Calculations on trigonal Li2 Lu1 Te4 Y1 (P-3m1) with r2SCAN with spin-orbit coupling yield a band gap with spin-orbit coupling in r2SCAN of 0.90 eV.
Measurements on ZnGeAs2 (I-42d) find a band gap of 1.15 eV (chalcopyrite, at Γ). Calculations on chalcopyrite ZnGeAs2 with r2SCAN with spin-orbit coupling yield a band gap with spin-orbit coupling in r2SCAN of 0.37 eV.
With r2SCAN with spin-orbit coupling, we obtain for tetragonal Bi1 Ca1 Cs1 (P4/nmm) a band gap with spin-orbit coupling in r2SCAN of 1.31 eV.
With r2SCAN with spin-orbit coupling, we obtain for orthorhombic Bi2 S2 Se1 (Pnma) a band gap with spin-orbit coupling in r2SCAN of 0.92 eV.
Calculations on HgPdF4 (I4/mcm) with r2SCAN with spin-orbit coupling yield a band gap with spin-orbit coupling in r2SCAN of 0.66 eV.
With r2SCAN with spin-orbit coupling, we obtain for monoclinic Cl4 S2 Te2 Zr3 (P2) a band gap with spin-orbit coupling in r2SCAN of 0.36 eV.
Calculations on triclinic Bi6 Br8 Mg3 Te2 (P-1) with r2SCAN with spin-orbit coupling yield a band gap with spin-orbit coupling in r2SCAN of 0.35 eV.
With r2SCAN with spin-orbit coupling, we obtain for monoclinic La1 O6 Ta1 Ti1 (C2) a band gap with spin-orbit coupling in r2SCAN of 3.91 eV.
With r2SCAN with spin-orbit coupling, we obtain for RaPbBr4 (R-3m) a band gap with spin-orbit coupling in r2SCAN of 3.04 eV.
As measured, As2 Cd1 (I4122) has a band gap of 1.0 eV (298 K). With r2SCAN with spin-orbit coupling, we obtain for tetragonal As2 Cd1 (I4122) a band gap with spin-orbit coupling in r2SCAN of 0.62 eV.
With r2SCAN with spin-orbit coupling, we obtain for monoclinic Cl1 I1 Pd1 (Pc) a band gap with spin-orbit coupling in r2SCAN of 0.37 eV.
With r2SCAN with spin-orbit coupling, we obtain for orthorhombic Bi3 Li4 Mg1 Sc1 (C2221) a band gap with spin-orbit coupling in r2SCAN of 1.01 eV.
Calculations on tetragonal Bi1 Cs2 In1 (I41cd) with r2SCAN with spin-orbit coupling yield a band gap with spin-orbit coupling in r2SCAN of 0.63 eV.
Calculations on tetragonal Ba1 Hf2 O6 Sr1 (I-42m) with r2SCAN with spin-orbit coupling yield a band gap with spin-orbit coupling in r2SCAN of 4.43 eV.
Calculations on CsNa2Au3S3 (Pmma) with r2SCAN with spin-orbit coupling yield a band gap with spin-orbit coupling in r2SCAN of 2.09 eV.
With r2SCAN with spin-orbit coupling, we obtain for elpasolite Cs2NaYBr6 (Fm-3m) a band gap with spin-orbit coupling in r2SCAN of 4.60 eV.
In experiments on Sr3BiN (Pm-3m), the band gap is 0.89 eV (powder, diffuse reflectance). Calculations on Sr3BiN (Pm-3m) with r2SCAN with spin-orbit coupling yield a band gap with spin-orbit coupling in r2SCAN of 0.36 eV.
With r2SCAN with spin-orbit coupling, we obtain for orthorhombic As1 Ga1 Te1 Zn1 (Pmn21) a band gap with spin-orbit coupling in r2SCAN of 0.92 eV.
Calculations on triclinic Hf3 Lu4 O12 (P-1) with r2SCAN with spin-orbit coupling yield a band gap with spin-orbit coupling in r2SCAN of 4.88 eV.
In the lab, GaP0.5As0.5 (alloy, F-43m) shows a band gap of 2.05 eV. Calculations on Ga2AsP (P3m1) with r2SCAN with spin-orbit coupling yield a band gap with spin-orbit coupling in r2SCAN of 1.15 eV.
Calculations on orthorhombic F2 Hg4 O1 (Fdd2) with r2SCAN with spin-orbit coupling yield a band gap with spin-orbit coupling in r2SCAN of 1.35 eV.
With r2SCAN with spin-orbit coupling, we obtain for orthorhombic Ca1 I3 Tl1 (Cmcm) a band gap with spin-orbit coupling in r2SCAN of 3.27 eV.
With r2SCAN with spin-orbit coupling, we obtain for tetragonal Ge1 Mg1 Se4 Zn1 (I-4) a band gap with spin-orbit coupling in r2SCAN of 2.19 eV.
Calculations on orthorhombic Cs2 Hf1 Li2 Te4 (C222) with r2SCAN with spin-orbit coupling yield a band gap with spin-orbit coupling in r2SCAN of 2.11 eV.
Calculations on vacancy-ordered double perovskite K2PdCl6 with r2SCAN with spin-orbit coupling yield a band gap with spin-orbit coupling in r2SCAN of 1.22 eV.
Calculations on cubic Cs1 Rb2 Rh1 (Fm-3m) with r2SCAN with spin-orbit coupling yield a band gap with spin-orbit coupling in r2SCAN of 0.29 eV.
Calculations on tetragonal ordered In0.5Al0.5F2 (P4/mbm) with r2SCAN with spin-orbit coupling yield a band gap with spin-orbit coupling in r2SCAN of 3.29 eV.
When Bi1 Cl1 Te1 (P63mc) is measured, the band gap is 0.77 eV (an absorption edge that doping may raise slightly, at 5 K, by infrared transmission, on thin flakes). With r2SCAN with spin-orbit coupling, we obtain for hexagonal Bi1 Cl1 Te1 (P63mc) a band gap with spin-orbit coupling in r2SCAN of 0.64 eV.
With r2SCAN with spin-orbit coupling, we obtain for trigonal As1 S1 Se1 (P3121) a band gap with spin-orbit coupling in r2SCAN of 1.80 eV.
Measurements on Bi1 K1 Mg1 (P4/nmm) find a band gap of 0.02 eV (single crystal, 5.2 K, scanning tunnelling spectroscopy). Calculations on tetragonal Bi1 K1 Mg1 (P4/nmm) with r2SCAN with spin-orbit coupling yield a band gap with spin-orbit coupling in r2SCAN of 0.49 eV.